First-principles data

fluorite CeO2 [Fm-3m], at 16 GPa by PBEsol => calculated lowest direct band-gap energy E_dir 2.269 eV [measured: CeO2 (fluorite, Fm-3m) at ambient pressure: smallest direct gap 3.37 eV (powder, diffuse reflectance)]
ordered In0.6Al0.4As0.4Sb0.6 [Imm2, no. 44] by PBE => cell volume per atom 31.1 Å^3/atom
PdNaCsI2Br4 [I-4m2, no. 119], external pressure of 6 GPa by r2SCAN => calculated bandgap 0.00 eV
ordered InTe0.125Se0.125S0.75 [Cm, no. 8], -0.5% isotropic strain within the (010) plane by PBE => longest center-to-vertex distance in the Se coordination polyhedron 2.687 angstrom
ordered W0.5Mo0.5S2 [P-6m2, no. 187], uniaxially strained by +1.5% along [0001] by GFN1-xTB (tight binding) (remark: doubtful: it relaxed to a cell whose proportions differ from the given one's by over 8%; without LO-TO splitting) => highest optical phonon frequency at Γ 444 cm⁻¹
CaBa2TeO6 [I4/m, no. 87] by HSE06@PBE => calculated bandgap 5.16 eV
SiGe [P-6m2], -1.5% biaxial strain in the (10-10) plane by GFN1-xTB (tight binding) => frequency of the lowest Γ-point optical mode (negative values denote imaginary frequencies) 58.05 cm⁻¹
ordered In0.8Ga0.2P0.8As0.2 [Imm2, no. 44] by LDA => frequency of the lowest Γ-point optical mode (negative values denote imaginary frequencies) 46.40 cm⁻¹